## Na2MnS2 (space group Ibam), on the lattice of Na2CoS2
DFT-PBEsol results
longitudinal acoustic velocity (polycrystalline average): 4.534 km/s
aggregate shear-wave velocity V_S: 2.092 km/s
elastic-constant Debye temperature T_D: 261.8 K

## rock-salt TiC (space group Fm-3m, no. 225)
MEAM (force field) results
longitudinal acoustic velocity (polycrystalline average): 9.904 km/s
aggregate shear-wave velocity V_S: 5.835 km/s
elastic-constant Debye temperature T_D: 871.1 K
observed: longitudinal speed of sound = 10.03 km/s (298 K), transverse speed of sound = 6.1 km/s (ceramic, 96% dense, pulse-echo ultrasonic), Debye temperature = 935 K (single crystal, 295 K, from elastic constants, ultrasonic coherent pulse/cw velocities along [110])

## Co5Hg (space group Cmmm, no. 65)
DFT-PBEsol results
longitudinal acoustic velocity (polycrystalline average): 5.185 km/s
aggregate shear-wave velocity V_S: 2.698 km/s
elastic-constant Debye temperature T_D: 394.1 K

## MgTiIrAl (space group F-43m, no. 216)
PET-OMat-S (machine-learned potential) results
longitudinal acoustic velocity (polycrystalline average): 5.497 km/s
aggregate shear-wave velocity V_S: 2.932 km/s
elastic-constant Debye temperature T_D: 393.0 K

## Ti6RhPd (space group Pm-3)
DFT-r2SCAN results
longitudinal acoustic velocity (polycrystalline average): 5.099 km/s
aggregate shear-wave velocity V_S: 1.406 km/s
elastic-constant Debye temperature T_D: 190.1 K

## Mo2CrMn (space group Fm-3m, no. 225)
MACE-MPA-0 (machine-learned potential) results
longitudinal acoustic velocity (polycrystalline average): 6.681 km/s
aggregate shear-wave velocity V_S: 3.478 km/s
elastic-constant Debye temperature T_D: 486.6 K

## ZrIrCuIn (space group F-43m, no. 216)
PET-OMat-S (machine-learned potential) results
longitudinal acoustic velocity (polycrystalline average): 4.098 km/s
aggregate shear-wave velocity V_S: 1.632 km/s
elastic-constant Debye temperature T_D: 213.1 K

## Ba2Ru2O7 (space group Fd-3m, no. 227)
SevenNet-0 (machine-learned potential) results
longitudinal acoustic velocity (polycrystalline average): 5.808 km/s
aggregate shear-wave velocity V_S: 2.936 km/s
elastic-constant Debye temperature T_D: 403.1 K

## WP (space group I4_1md, no. 109)
DFT-PBEsol results
longitudinal acoustic velocity (polycrystalline average): 5.853 km/s
aggregate shear-wave velocity V_S: 3.159 km/s
elastic-constant Debye temperature T_D: 432.7 K
observed: WP (Pnma): Debye temperature = 472 K (single crystal, calorimetric, low-temperature specific heat)

## Y3ScGa4 (space group Im-3m, no. 229)
PET-OMAD-S (machine-learned potential) results
longitudinal acoustic velocity (polycrystalline average): 4.462 km/s
aggregate shear-wave velocity V_S: 2.430 km/s
elastic-constant Debye temperature T_D: 292.2 K

## Cr6NiPt (space group Pm-3)
PET-OMat-S (machine-learned potential) results
longitudinal acoustic velocity (polycrystalline average): 5.505 km/s
aggregate shear-wave velocity V_S: 2.695 km/s
elastic-constant Debye temperature T_D: 392.3 K

## V7Ni (space group Im-3m, no. 229)
MEAM (force field) results
longitudinal acoustic velocity (polycrystalline average): 6.296 km/s
aggregate shear-wave velocity V_S: 3.149 km/s
elastic-constant Debye temperature T_D: 444.7 K

## ordered Sc0.25Ga0.5Al0.25N (space group Pmm2, no. 25)
DFT-PBEsol results
longitudinal acoustic velocity (polycrystalline average): 7.659 km/s
aggregate shear-wave velocity V_S: 3.992 km/s
elastic-constant Debye temperature T_D: 583.9 K

## Ta5VPtSb (space group Pmm2, no. 25)
DFT-PBEsol results
longitudinal acoustic velocity (polycrystalline average): 4.397 km/s
aggregate shear-wave velocity V_S: 2.043 km/s
elastic-constant Debye temperature T_D: 266.4 K

## Li9NTe3 (space group Pm-3m, no. 221)
PET-MAD-S 1.6 (machine-learned potential) results
longitudinal acoustic velocity (polycrystalline average): 4.492 km/s
aggregate shear-wave velocity V_S: 2.783 km/s
elastic-constant Debye temperature T_D: 352.9 K

## Pd7Hg (space group Fm-3m, no. 225)
GFN1-xTB (tight binding) results
longitudinal acoustic velocity (polycrystalline average): 3.456 km/s
aggregate shear-wave velocity V_S: 1.225 km/s
elastic-constant Debye temperature T_D: 165.4 K